Simulation summary

compound & space group & case & method & remark & highest-frequency Γ mode without LO–TO splitting [cm-1] & experiment \\
\hline
ordered Mg$_{0.25}$Hg$_{0.75}$Se$_{0.25}$Te$_{0.5}$S$_{0.25}$ & Pm & on the lattice of MgCd3SeTe2S & DFT (PBEsol) & without LO-TO splitting & 347 & - \\
ordered Sc$_{0.4}$In$_{0.2}$Al$_{0.4}$N & C2/m & +2% biaxial strain in the (001) plane & DFT (PBEsol) & without LO-TO splitting & 704 & - \\
Fr$_2$K$_3$Cl$_5$ & C2/m & - & r2SCAN meta-GGA & without LO-TO splitting & 187 & - \\
MgCu2GeTe4 & I-42m & at 4 GPa & DFT (PBEsol) & without LO-TO splitting & 286 & - \\
Al2SbBi & P-4m2 & - & r2SCAN meta-GGA & without LO-TO splitting & 331 & - \\
Se & Cmcm & - & DFT-LDA & without LO-TO splitting & 369 & Se (P3221): highest zone-centre phonon 237 cm⁻¹ (Raman-active A1 mode) \\
Ga$_6$N$_2$P$_3$As & P3m1 & +3% biaxial strain in the (0001) plane & MACE-MPA-0 (machine-learned potential) & without LO-TO splitting & 513 & - \\
ZrO (zirconium monoxide) & P4/nmm & - & PET-OMat-S (machine-learned potential) & without LO-TO splitting & 528 & - \\
wurtzite beryllium sulfide & - & -1% biaxial strain in the (0001) plane & DFT (PBEsol) & without LO-TO splitting & 622 & - \\
WSCl$_4$ (tungsten thiotetrachloride) & P$\bar{1}$ & at 2 GPa & PET-MAD-S 1.6+D3(BJ) (machine-learned potential) & without LO-TO splitting & 575 & - \\
Ti$_4$Pt$_3$NiGe$_4$ & R3m & - & DFT (PBEsol) & without LO-TO splitting & 306 & - \\
FeRuRhGe & F$\bar{4}$3m & - & r2SCAN meta-GGA & without LO-TO splitting & 233 & - \\
NbMoCN & R3m & on the lattice of NbZrCN & r2SCAN meta-GGA & without LO-TO splitting & 614 & - \\
HfScAu$_8$Zn$_2$ & P$\bar{1}$ & - & DFT (PBEsol) & without LO-TO splitting & 235 & - \\
Na$_2$Cd$_2$SSe$_2$ & C2/m & - & r2SCAN meta-GGA & without LO-TO splitting & 323 & - \\
MoSi2-type FeAl$_2$ & - & - & r2SCAN meta-GGA & without LO-TO splitting & 486 & - \\
Mn$_2$SnNi$_9$ & P$\bar{3}$m1 & - & DFT (PBEsol) & without LO-TO splitting & 310 & - \\
SrCa$_2$O$_3$ & P$\bar{3}$m1 & at 2 GPa & r2SCAN meta-GGA & without LO-TO splitting & 514 & - \\
TaRhNiLi & I$\bar{4}$m2 & on the lattice of TaRhNiCu & r2SCAN meta-GGA & without LO-TO splitting & 523 & - \\
MgLaPt2Zn2 & P-3m1 & - & DFT (PBEsol) & without LO-TO splitting & 250 & - \\
TaCu2In & Fm-3m & - & MACE-MPA-0 (machine-learned potential) & without LO-TO splitting & 181 & - \\
YRhPtAu & Pmmm & - & r2SCAN meta-GGA & without LO-TO splitting & 193 & - \\
Sr$_2$RuH$_6$ & Fm$\bar{3}$m & +2% biaxial strain in the (001) plane & DFT (PBEsol) & without LO-TO splitting & 1767 & - \\
Ca$_2$MnN$_2$ & C2/m & - & r2SCAN meta-GGA & without LO-TO splitting & 678 & - \\